DFT results

DFT (LDA) run on BaSrBi2O2Se3 in Cm, monoclinic finished: cell volume per atom = 24.4 Å3/atom
vdW-DF run on magnesium telluride (MgTe) in R-3m, rhombohedral, uniaxial [11-20] strain of +1% finished: cell volume per atom = 36.1 Å3/atom; vs experiment: unstrained MgTe (P63mc): volume 33.00 Å³/atom (diffraction)
r2SCAN+D3(BJ) run on Pt3TeSSe4 in P3m1, trigonal finished: wavenumber of the lowest-lying optical phonon at the Brillouin zone centre (negative if imaginary) = 25.54 1/cm
PET-OMAD-S (machine-learned potential) run on RbLiZnO2 in P3m1, trigonal finished: G_VRH = 42.83 GPa, polycrystalline Young's modulus (Hill) = 107.2 GPa, C11 = 125.3 GPa, C12 = 44.19 GPa, C13 = 38.53 GPa, C33 = 155.9 GPa
PET-MAD-S 1.6 (machine-learned potential) run on NaAuPbTe2 in P2/c finished: cell volume per atom = 32.4 Å3/atom
DFT (r2SCAN) run on Sn2CN4 in Aea2 finished: heat of formation = 0.25 eV/atom
RS-DDH run on Sr6Te2S3Se in C2, monoclinic finished: calculated band-gap energy = 3.20 eV
BEEF-vdW run on ZrRuNiZn in F-43m finished: cell volume per atom = 15.2 Å3/atom